Computed values

CoZn intermetallic (P6̄m2, no. 187), +2.25% biaxial strain in the (0001) plane, other dimensions held; DFT (r2SCAN); total magnetic moment per atom: 0.86 μ_B/atom
chalcopyrite silver aluminum telluride, +1.6% biaxial strain in the (001) plane; rev-vdW-DF2; directionally averaged hole effective mass (harmonic mean): 0.240 m_0; strain energy: 2.013 meV atom⁻¹; average in-plane stress (tensile positive): 0.632 GPa
B1 vanadium carbide, at 15 GPa; DFT-LDA; N(E) within ~0.2 eV of E_F: 0.501 states/eV per atom; average Fermi velocity: 5.091 10⁵ m/s
wurtzite magnesium sulfide; DFT-LDA; G_Hill: 19.54 GPa; Hill Young's modulus E_H: 52.75 GPa; elastic stiffness coefficient c11: 87.24 GPa; elastic stiffness coefficient c12: 49.99 GPa; elastic stiffness coefficient c13: 41.93 GPa
BaMgZrTiO6 (F-43m); rSCAN (remark: doubtful: it includes the strain energy of another functional's geometry); enthalpy of formation: -3.13 eV atom⁻¹
TaMoN₂ (tantalum molybdenum nitride) (P6̄m2, no. 187); DFT (PBEsol); ρ_calc: 12.28 g/cm³; average nearest-neighbour interatomic distance: 2.192 Å; a-axis lattice constant: 2.892 Å; lattice constant c: 5.691 Å; mean Mo-site bond distance (CN = 6): 2.191 Å
Sc₃InN₄ (scandium indium nitride) (Cmmm, no. 65), +2% uniaxial strain along [001]; DFT (PBE); a-axis lattice constant: 6.407 Å; length of lattice vector b: 9.097 Å; lattice constant c: 3.295 Å; ρ_calc: 5.287 g/cm³; average nearest-neighbour interatomic distance: 2.255 Å; smallest first-neighbour distance of indium: 2.335 Å
CNNbTa (Pmm2, no. 25), +2% uniaxial strain along [010]; DFT (PBE); N(E) within ~0.2 eV of E_F: 0.547 states/eV per atom; strain energy: 10.08 meV atom⁻¹; σ_uniaxial (tensile > 0): 14.26 GPa
H2NiSO5 (C2/c), +1% uniaxial strain along [001]; SevenNet-0 (machine-learned potential); average volume per atom: 9.9 Å³/atom; vs observed: unstrained H2NiSO5 (C2/c): volume = 9.53 Å³/atom (diffraction)
Sn₃Si₅ (tin silicide) (P4̄3m, no. 215); DFT (PBE); bulk modulus: 62 GPa
calcium manganite (Pm3̄m, no. 221), at 2.5 GPa; DFT-LDA; calculated bandgap energy: 0.46 eV; vs observed: CaMnO3 (Pnma) at ambient pressure: band gap = 1.55 eV (onset of optical conductivity)
TiWCo3Ni3 (Pmm2); DFT-LDA; N(E) within ~0.2 eV of E_F: 0.663 states/eV per atom; largest single-site spin moment (m_max): 0.000 Bohr magnetons
hexagonal cadmium sulfide, -1% biaxial strain in the (10-10) plane; DFT (PBEsol); strain energy: 1.435 meV atom⁻¹; average in-plane stress (tensile positive): -0.796 GPa
C₆Si₅Sn (Cm, no. 8); TPSS; CBM effective mass: 0.39 m_0
Ga₂Se₂Te (R3̄m, no. 166); PBE+D3(BJ); a-axis lattice constant: 3.781 Å; lattice constant c: 28.01 Å; ρ_calc: 6.104 g/cm³; average nearest-neighbour interatomic distance: 2.600 Å
NiSi2 (I4/mcm), +2.4% biaxial strain in the (001) plane; DFT-LDA; N(E) within ~0.2 eV of E_F: 0.349 states/eV per atom; strain energy: 16.40 meV atom⁻¹; average in-plane stress (tensile positive): 8.668 GPa
CHfN₄Zr₄ (R3m, no. 160), +3% biaxial strain in the (0001) plane, other dimensions held; DFT (PBE); average nearest-neighbour interatomic distance: 2.327 Å; smallest first-neighbour distance of hafnium: 2.302 Å; distance from hafnium to the furthest atom in its first coordination sphere: 2.304 Å
In2TaNbP4I4, sheet, on the lattice of In2TaNbP4Br4; HSE06@PBE; calculated minimum vertical band gap: 0.840 eV
NbGe (niobium germanide) (Fm3̄m, no. 225); DFT (PBEsol); enthalpy of formation: -0.16 eV atom⁻¹
MoRu intermetallic (P6̄m2, no. 187); DFT (r2SCAN); average volume per atom: 14.5 Å³/atom
AsCdGeN (P3m1, no. 156); DFT (PBE); lowest optical phonon frequency at Γ (imaginary shown as negative): 71.44 cm-1
low cristobalite (silica); SevenNet-l3i5 (machine-learned potential); average volume per atom: 15.4 Å³/atom; vs observed: volume = 14.40 Å³/atom (338 K, diffraction)
cubic PbTiO3 (Pm-3m); hybrid DFT (HSE06); calculated minimum vertical band gap: 2.557 eV
C₂HfSi (P6₃mc, no. 186); DFT (PBE); CBM effective mass: 0.52 m_0